ZnGeBr6 (R3); PBE+D3(BJ); volume: 27.6 Å³/atom
LaSnPb2 (P4/mmm); rSCAN; volume: 29.4 Å³/atom
Ta3Nb3CN5 (Pm); MACE-MPA-0 (machine-learned potential); volume: 11.6 Å³/atom
ordered Sn0.5Si0.2Ge0.3 (R3m); GFN1-xTB (tight binding); volume: 28.2 Å³/atom
RuIr (P4/mmm); SevenNet-l3i5 (machine-learned potential); volume: 14.3 Å³/atom
Bi4O4TeSe (Cmmm); SevenNet-0 (machine-learned potential); volume: 19.9 Å³/atom
ordered Zr0.5Hf0.5O2 (I4_1/a); DFT-LDA; volume: 10.6 Å³/atom
titanium disulfide (TiS2) (P6_3/mmc); DFT-LDA; volume: 17.6 Å³/atom; vs experiment: TiS2 (C2/m): volume 39.12 Å³/atom (diffraction)
thallium gallium diselenide (TlGaSe2) (I4/mcm); MACE-MPA-0 (machine-learned potential); volume: 28.0 Å³/atom; vs experiment: volume 26.01 Å³/atom (diffraction)
ScPb2NbO6 (Amm2); GGA-PBEsol; volume: 13.7 Å³/atom
Ga2Al2PNSb2 (P2); r²SCAN; volume: 21.2 Å³/atom
BiSb5Te9 (Cm); PET-MAD-S 1.6+D3(BJ) (machine-learned potential); volume: 33.3 Å³/atom
LuTiO3Cl (C2/m); GGA-PBE; volume: 14.7 Å³/atom
Zr5CuSn3 (P6_3/mcm); GGA-PBE; volume: 21.3 Å³/atom
Ga2Al2P3N (Fmm2); GGA-PBE; volume: 17.9 Å³/atom
MgGeCS (Pmm2); PET-MAD-S 1.6 (machine-learned potential); volume: 16.8 Å³/atom
Na6CuAgO4 (R-3); GGA-PBE; volume: 15.9 Å³/atom
InGa2P2As (Imm2); PET-MAD-S 1.6 (machine-learned potential); volume: 22.8 Å³/atom
ordered Sn0.375Si0.125Ge0.5 (Amm2); MACE-MPA-0 (machine-learned potential); volume: 22.3 Å³/atom
TiCo2Al (P4/mmm); GGA-PBEsol; volume: 12.0 Å³/atom
In2BPSb2 (P3m1); GGA-PBE; volume: 26.8 Å³/atom
Pb3Sn2S2Se3 (R-3m); SevenNet-0 (machine-learned potential); volume: 28.0 Å³/atom
Ni4Pt2Si3 (Amm2); SevenNet-l3i5 (machine-learned potential); volume: 12.9 Å³/atom
2H-WSSe; r²SCAN+D3(BJ); volume: 19.2 Å³/atom